At the r2SCAN level, tetragonal MgTi2W in P4/mmm shows a ρ_calc of 7.101 g/cm³, an average nearest-neighbor distance of 2.779 Å, a cell parameter a of 3.244 Å, a c-axis length of 6.753 Å and a mean bond length between the W site and its 8 nearest neighbours of 2.703 Å. At the r2SCAN level, Na2KPS4 in I-42m shows a ρ_calc of 2.032 g/cm³, an average nearest-neighbor distance of 2.389 Å, a cell parameter a of 7.030 Å, a c-axis length of 8.081 Å and a mean bond length between the K site and its 8 nearest neighbours of 3.410 Å. In the lab, AlLa (Cmcm) shows a density of 5.145 g/cm³ (X-ray density). At the r2SCAN level, cubic AlLa in Pm-3m shows a ρ_calc of 4.974 g/cm³, an average nearest-neighbor distance of 3.301 Å, a cell parameter a of 3.812 Å and a mean bond length between the Al site and its 8 nearest neighbours of 3.301 Å. When Rb2SiH6 (Fm-3m) is measured, a = 8.157 Å (powder X-ray diffraction). According to r2SCAN, cubic Rb2SiH6 in Fm-3m has a ρ_calc of 2.553 g/cm³, an average nearest-neighbor distance of 1.893 Å, a cell parameter a of 8.110 Å and a mean nearest-neighbour (NN) distance of rubidium for a coordination number of 12 of 2.898 Å. At the PBEsol level, orthorhombic Cu4AgIn in Cmmm shows a ρ_calc of 9.605 g/cm³, an average nearest-neighbor distance of 2.536 Å, a cell parameter a of 4.237 Å, a unit-cell edge length b of 9.209 Å, a c-axis length of 4.225 Å and a mean bond length between the Cu site and its 12 nearest neighbours of 2.711 Å. At the r2SCAN level, orthorhombic TiZr2N in Immm shows a ρ_calc of 5.995 g/cm³, an average nearest-neighbor distance of 2.148 Å and a mean nearest-neighbour (NN) distance of titanium for a coordination number of 2 of 2.041 Å. According to r2SCAN, tetragonal CsAgCl2 has a ρ_calc of 4.089 g/cm³, an average nearest-neighbor distance of 2.804 Å, a cell parameter a of 5.067 Å, a c-axis length of 9.860 Å and a Cl-site bond distance averaged over the first neighbor shell of 2.676 Å. At the r2SCAN level, tetragonal TiNb2Al in P4_2/mmc shows a ρ_calc of 6.308 g/cm³, an average nearest-neighbor distance of 2.619 Å, a cell parameter a of 5.114 Å, a c-axis length of 5.248 Å and a mean bond length between the Al site and its 12 nearest neighbours of 2.884 Å.